Computed values

- La2ScAlO6 (P-6m2), on the lattice of Y2ScAlO6: GGA-PBE calculated lowest direct band-gap energy E_dir 3.340 eV
- GeSi₂N₄ (Cc), biaxial ε_∥ = +1%, (001) plane: GGA-PBEsol (remark: doubtful) harmonic average of the effective mass of holes over crystal directions 1.302 mₑ, E_strained − E_unstrained 2.658 meV per atom
- MnFeIn₄O₈ (F4̄3m): GGA-PBEsol (remark: not the ground state) net magnetic moment μ 0.65 μB per atom
- NiO2 (R-3m): LDA+U volume per atom 9.9 Å³ per atom
- ordered Cd₀.₅Zn₀.₅ClBr (Cm), biaxial ε_∥ = +2%, (100) plane: r2SCAN+D3(BJ) E_strained − E_unstrained 4.539 meV per atom, half-trace of the in-plane stress tensor (compression negative) 1.567 GPa
- HfSSe (P3m1): GW (G0W0@PBE) calculated lowest direct band-gap energy E_dir 2.397 eV
- MgZnSnGeO6 (R3), at 2 GPa: GGA-PBEsol harmonic average of the effective mass of holes over crystal directions 2.215 mₑ
- rock-salt HfN: RPBE volume per atom 12.0 Å³ per atom; vs measured: volume = 11.53 Å³/atom (diffraction)
- ordered In₀.₅Ga₀.₅P (P3m1): vdW-DF calculated lowest direct band-gap energy E_dir 0.319 eV; vs measured: In0.5Ga0.5P (alloy, F-43m): band gap = 1.9 eV (298 K, direct, random alloy (disordered Ga/In))
- AuAlSbCl (R3m), at 1.5 GPa: vdW-DF DOS near E_F (about ±0.2 eV) 0.348 states/eV per atom, average band velocity magnitude at E_F 6.260 10⁵ m/s
- Y2Ni2O3S3 (P-4m2): rSCAN DOS near E_F (about ±0.2 eV) 0.276 states/eV per atom
- Co6ZrSiGe5 (P-6m2), +1.5% uniaxial strain along [1-100], other dimensions held: GGA-PBEsol DOS near E_F (about ±0.4 eV) 0.730 states/eV per atom, E_strained − E_unstrained 2.701 meV per atom, axial stress under uniaxial loading (tensile positive) 4.745 GPa